DFT results

At the r²SCAN level, SiO2 [P6222] (+0.5% uniaxial strain along [1-100]) shows a calculated smallest direct gap of 6.492 eV. In experiments on unstrained SiO2 (P42/mnm), the optical gap is 8.75 eV (single crystal, 290 K, optical absorption threshold).

At the rev-vdW-DF2 level, TiHf₂S₃Se₃ [P3m1, #156] (remark: doubtful: the gap is so narrow that the bands may be crossed or inverted) shows a calculated smallest direct gap of 0.221 eV.

At the r²SCAN level, Cd2ZnS2Se [P3m1] shows a calculated smallest direct gap of 1.476 eV.

At the rev-vdW-DF2 level, ordered W₀.₂₅Mo₀.₇₅Te₂ [Pmm2, #25] (+1% uniaxial strain along [001]) shows a calculated smallest direct gap of 0.820 eV.

At the HSE06@PBE level, ordered HfS₁.₂Se₀.₈ [P-3m1, #164] (P-3m1 order with 10% unlike pairs) shows a calculated smallest direct gap of 1.833 eV.

At the HSE06+D3(BJ)-ATM level, In4S3Se3 [P2/m] (-1.5% biaxial strain in the (001) plane) shows a calculated smallest direct gap of 1.037 eV.

According to GW (G0W0 from PBE), SnGeSi2O8 [Pm] (-1% biaxial strain in the (010) plane) has a calculated smallest direct gap of 4.224 eV.

According to B3LYP, ordered Sn₀.₁₂₅Ge₀.₁₂₅Si₀.₇₅ [P-42m, #111] (at 6 GPa) has a calculated smallest direct gap of 1.265 eV.

According to GGA-PBE, K₂MgZrO₄ [F-43m, #216] has a calculated smallest direct gap of 1.993 eV.

At the HSE level, ordered Ga₀.₈Al₀.₂N [I-4m2, #119] (+1.5% biaxial strain in the (100) plane) shows a calculated smallest direct gap of 2.942 eV. Experimentally, Ga0.8Al0.2N (alloy, P63mc) has an optical gap of 3.88 eV (film, n-type, on sapphire, from transmission cut-off near 320 nm, nominal composition, optical transmission).

At the HSE level, ordered ZnSe₀.₅Te₀.₅ [P-4m2, #115] shows a calculated smallest direct gap of 1.581 eV. Experiment gives ZnSe0.5Te0.5 (alloy, F-43m) a band gap of 2.3 eV.

According to HSE06@PBE, Ga₃P₂As [P3m1, #156] (+3% shear strain between [11-20] and [0001]) has a calculated smallest direct gap of 2.045 eV.

According to HSE06@PBE, Mg5Cd3Se8 [P222] (on the lattice of Mg5Cd3S8) has a calculated smallest direct gap of 3.191 eV.

At the HSE06@PBE level, wurtzite ZnO [P63mc] shows a calculated smallest direct gap of 2.514 eV. Experiment gives it a band gap of 3.35 eV (300 K).

According to r²SCAN, Li₅F₃Cl₂ [R-3m, #166] (at 3 GPa) has a calculated smallest direct gap of 5.684 eV.

At the PBE0@PBE level, GaAlO₃ [Cm, #8] (+3% biaxial strain in the (100) plane, other dimensions held) shows a calculated smallest direct gap of 5.371 eV. As measured, GaAlO3 (alloy, R-3c) has a band gap of 6.45 eV (film, XPS energy-loss onset).

According to r2SCAN+rVV10, a sheet of InS (on the lattice of InSe) has a calculated smallest direct gap of 2.514 eV.

At the DFT-LDA level, AuBiSbCl [R3m, #160] (at 1 GPa) shows a calculated smallest direct gap of 0.735 eV.

According to B3LYP, S [P3221] (at 1.5 GPa) has a calculated smallest direct gap of 3.315 eV.

At the GW (G0W0 from PBE) level, ordered AlP₀.₅Sb₀.₅ [P-4m2, #115] (+2.4% uniaxial strain along [100], other dimensions held) shows a calculated smallest direct gap of 1.095 eV.

At the GW (G0W0 from PBE) level, ordered Ge₀.₅Si₀.₅O₂ [Cmmm, #65] (+1.5% shear strain between [001] and [010]) shows a calculated smallest direct gap of 5.046 eV.

According to HSE, PbHfO₃ [R3m, #160] (+2% biaxial strain in the (0001) plane, other dimensions held) has a calculated smallest direct gap of 4.138 eV. Measurements on unstrained PbHfO3 (perovskite, Pbam) find a band gap of 3.4 eV (optical measurement).

At the HSE06+D3(BJ) level, Li₂NaAs [Fm-3m, #225] shows a calculated smallest direct gap of 2.818 eV.

At the B3LYP level, Ba₃GeS₄ [Pm-3m, #221] (on the lattice of Ba3SnS4) shows a calculated smallest direct gap of 2.361 eV.

According to HSE06@PBE, cubic AlAs (-3% biaxial strain in the (001) plane) has a calculated smallest direct gap of 2.948 eV. In experiments on unstrained AlAs (F-43m), the smallest direct gap is 3.0 eV (298 K).

At the DFT-LDA level, YInGa₄Al₂N₈ [Pm, #6] (+2.4% uniaxial strain along [100]) shows a calculated smallest direct gap of 1.467 eV.

At the PBE0@PBE level, Cd₂ZnCl₆ [C2/m, #12] shows a calculated smallest direct gap of 5.867 eV.

At the HSE06@PBE level, In3GaP4 [P3m1] (+2% uniaxial strain along [1-100], other dimensions held) shows a calculated smallest direct gap of 0.974 eV. Experimentally, In0.75Ga0.25P (P63mc) has a band gap of 1.6 eV (nanostructure, 10 K, photoluminescence assigned to band-to-band emission).

At the DFT-LDA level, Li₆HgCl₈ [Fm-3m, #225] shows a calculated smallest direct gap of 2.209 eV.

According to HSE, rocksalt MgO has a calculated smallest direct gap of 6.593 eV. Experimentally, MgO (Fm-3m) has a band gap of 7.77 eV (reflectance).

At the HSE06@PBE level, Mg₆S₃Te₂Se [P31m, #157] shows a calculated smallest direct gap of 2.734 eV.

At the HSEsol level, SrBiSbO₆ [P312, #149] (at 5 GPa) shows a calculated smallest direct gap of 3.484 eV.